Computed values

compound & space group & system & method & remark & result & lab value \\
\hline
monoclinic potassium hexafluoroyttrate & - & - & DFT-HSE06 & without LO-TO splitting & highest Γ-point phonon frequency 460 cm^-1 & - \\
filled skutterudite LaOs$_{4}$Sb$_{12}$ & - & - & revPBE & - & cell parameter a 9.468 Å & a = 9.309 Å (filled skutterudite, powder X-ray diffraction) \\
SrIn$_{2}$As$_{2}$ & P6$_{3}$/mmc, hexagonal & - & revPBE & - & isotropic shear modulus 26.8 GPa; effective isotropic Young modulus Y 65.4 GPa; isotropic transverse contraction ratio 0.221; C11 75.5 GPa; C12 18.7 GPa; C13 21.5 GPa & - \\
Ce$_{7}$Ni$_{3}$ & P6$_{3}$mc, hexagonal & - & DFT-PBEsol & it relaxed far from the starting structure & E$_{form}$ -0.1 eV/atom & - \\
NaGe3P3 & Pmc21 & on the r2SCAN structure & DD-RSH-CAM with spin-orbit coupling & - & calculated minimum direct band gap 2.21 eV & - \\
TiP-type molybdenum monocarbide & - & - & optB88-vdW & - & isotropic shear modulus 133 GPa; effective isotropic Young modulus Y 352 GPa; isotropic transverse contraction ratio 0.323; C11 506 GPa; C12 157 GPa; C13 305 GPa & MoC (hexagonal): Poisson's ratio 0.204 \\
chalcopyrite silver aluminum ditelluride & - & - & rev-vdW-DF2 & - & V/N 31 Å³/atom & volume 29.31 Å³/atom (diffraction) \\
GdFeO3 & Pnma & - & B3LYP & - & E$_{form}$ -2.8 eV/atom & formation enthalpy -1360 kJ/mol (298.15 K, solid-state electrochemical cells and DSC) \\
NaLiHSiB$_{3}$O$_{8}$ & P2$_{1}$/c, monoclinic & - & HSEsol & - & isotropic shear modulus 38.0 GPa; effective isotropic Young modulus Y 93.3 GPa; isotropic transverse contraction ratio 0.227; C11 121 GPa; C12 26.6 GPa; C13 9.8 GPa & - \\
C14 GdRu$_{2}$ & - & - & vdW-DF3-opt2 & - & E$_{form}$ -0.3 eV/atom & formation enthalpy -65.1 kJ/mol (powder, direct synthesis calorimetry) \\
karrooite (MgTi2O5) & Cmcm & - & r2SCANh & - & calculated band gap 4.2 eV & band gap 3.4 eV (pseudobrookite) \\
CdCl2-type nickelous chloride & - & - & DFT-r2SCAN & - & calculated band gap 2.3 eV & band gap 4.7 eV (single crystal, 100 K, photoconductivity) \\
rhombohedral samarium metal & - & - & BLYP & 4f moments left out & magnetic moment per atom 0.0 μB/atom & - \\
MnP-type PdGe & Pnma & - & DFT-PBEsol & - & cell parameter a 5.747 Å; cell length b 3.549 Å; length of lattice vector c 6.209 Å & a = 5.782, b = 3.481, c = 6.259 Å (diffraction, on the paper's own axes) \\
spodumene (LiAlSi$_{2}$O$_{6}$) & - & - & rev-vdW-DF2 & - & V/N 10 Å³/atom & volume 9.71 Å³/atom (293 K, diffraction) \\
Co3Sn2S2 & R-3m & - & B3LYP & - & E$_{form}$ -0.2 eV/atom & - \\